First-principles data

r²SCAN predicts that cristobalite-type BPO4 (I-4) has a r2SCAN high-frequency relative permittivity of 2.49. When it is measured, the electronic permittivity is 2.7 (tetragonal I-4, single crystal, in the basal plane, 300 K, FTIR reflectivity).

r²SCAN gives monoclinic AuLi₃Na₂S₃ (No. 12) a r2SCAN high-frequency relative permittivity of 4.19.

r²SCAN predicts that tetragonal HgAgRbTe₂ (No. 119) has a r2SCAN high-frequency relative permittivity of 8.19.

r²SCAN predicts that rhombohedral ordered K₀.₅Na₀.₅LuO₂ (No. 166) has a r2SCAN high-frequency relative permittivity of 3.43.

r²SCAN predicts that CsLi2F3 (Cmc21) has a r2SCAN high-frequency relative permittivity of 2.20.

r²SCAN predicts that trigonal Ag₂TlCsTe₂ (No. 164) has a r2SCAN high-frequency relative permittivity of 8.79.

r²SCAN predicts that cubic LuTl₂NaF₆ (No. 225) has a r2SCAN high-frequency relative permittivity of 2.73.

r²SCAN predicts that trigonal In₂Mg₂Se₅ (No. 164) has a r2SCAN high-frequency relative permittivity of 6.31.

r²SCAN gives rhombohedral RbICl₂ (No. 166) a r2SCAN high-frequency relative permittivity of 3.32.

r²SCAN gives NbBO4 (I41/a) a r2SCAN high-frequency relative permittivity of 6.08.

r²SCAN predicts that TlPF6 (Pa-3) has a r2SCAN high-frequency relative permittivity of 2.20.

r²SCAN gives rhombohedral TaCd₂LuO₆ (No. 146) a r2SCAN high-frequency relative permittivity of 4.44.

r²SCAN gives Lu2MgS4 (Pnma) a r2SCAN high-frequency relative permittivity of 5.13.

r²SCAN gives trigonal ZrSeS (No. 164) a r2SCAN high-frequency relative permittivity of 9.59.

r²SCAN gives Cs6PtSeI2 (P4mm) a r2SCAN high-frequency relative permittivity of 3.68.

r²SCAN gives hexagonal PbCl₂ (No. 189) a r2SCAN high-frequency relative permittivity of 5.09. In experiments on PbCl2 (Pnma), the electronic permittivity is 4.5 (square of refractive index).

r²SCAN gives orthorhombic AgNaS (No. 63) a r2SCAN high-frequency relative permittivity of 5.51.

r²SCAN gives tetragonal Li₄Al₃H₁₆B (No. 82) a r2SCAN high-frequency relative permittivity of 2.37.

r²SCAN gives monoclinic ScOF (No. 14) a r2SCAN high-frequency relative permittivity of 3.50.

r²SCAN predicts that perovskite GaYO₃ has a r2SCAN high-frequency relative permittivity of 4.20.

r²SCAN gives orthorhombic AuCuI₂ (No. 67) a r2SCAN high-frequency relative permittivity of 6.29.

r²SCAN predicts that AcAlCl6 (C2) has a r2SCAN high-frequency relative permittivity of 2.75.

r²SCAN predicts that monoclinic Si₃ON₃H (No. 4) has a r2SCAN high-frequency relative permittivity of 3.18.

r²SCAN predicts that monoclinic Ga₃AsSe₃ (No. 8) has a r2SCAN high-frequency relative permittivity of 7.94.